Calculated properties

At the PET-MAD-S 1.6 (machine-learned potential) level, monoclinic Ag₂SnSbSe₄ (P2/m, No. 10) (-2.4% biaxial strain in the (001) plane) shows a mean atomic volume of 23.1 Å³ per atom.
According to DFT (r2SCAN), hexagonal gallium selenide (Ga₂Se₃) (P6₁, No. 169) (-0.5% biaxial strain in the (10-10) plane) has a mean atomic volume of 25.2 Å³ per atom. In the lab, unstrained Ga2Se3 (Cc) shows a volume of 24.56 Å³/atom (diffraction).
According to DFT (PBEsol), tetragonal scheelite BiVO4 (I41/a) (-0.8% biaxial strain in the (001) plane) has a mean atomic volume of 12.5 Å³ per atom. Measurements on unstrained BiVO4 (Pbcn) find a volume of 13.44 Å³/atom (diffraction).
At the PET-OMat-S (machine-learned potential) level, cubic Ba₂BiTaO₆ (Fm-3m, No. 225) shows a mean atomic volume of 16.4 Å³ per atom.
According to DFT (LDA), MgPb3Se4 (P-43m) has a mean atomic volume of 35.3 Å³ per atom.
According to PET-OMAD-S (machine-learned potential), rhombohedral lead tin magnesium telluride (Pb₃SnMgTe₅) (R3m, No. 160) has a mean atomic volume of 31.4 Å³ per atom.
At the r²SCAN+rVV10 level, monoclinic C₅H₅NO₃S (P2₁/c, No. 14) (at 6 GPa) shows a mean atomic volume of 8.0 Å³ per atom. In experiments on C5H5NO3S (P21/c) at ambient pressure, the volume is 10.26 Å³/atom (298 K, diffraction).
At the PET-OMat-S (machine-learned potential) level, SrNiPdSn2 (P4/nmm) shows a mean atomic volume of 22.7 Å³ per atom.
According to MACE-MPA-0 (machine-learned potential), trigonal hafnium tantalum aluminum carbide (Hf₅TaAlC₃) (P3m1, No. 156) has a mean atomic volume of 16.4 Å³ per atom.
At the DFT (PBEsol) level, trigonal Ta-Co-Ni-Al compound Ta₃Co₇NiAl (P3m1, No. 156) shows a mean atomic volume of 12.0 Å³ per atom.
According to EAM (force field), orthorhombic Ti-W compound Ti₇W₅ (Cmmm, No. 65) (+1.5% biaxial strain in the (001) plane) has a mean atomic volume of 17.0 Å³ per atom.
According to DFT (r2SCAN), trigonal Al₃B₅P₅As₃ (P3m1, No. 156) has a mean atomic volume of 15.6 Å³ per atom.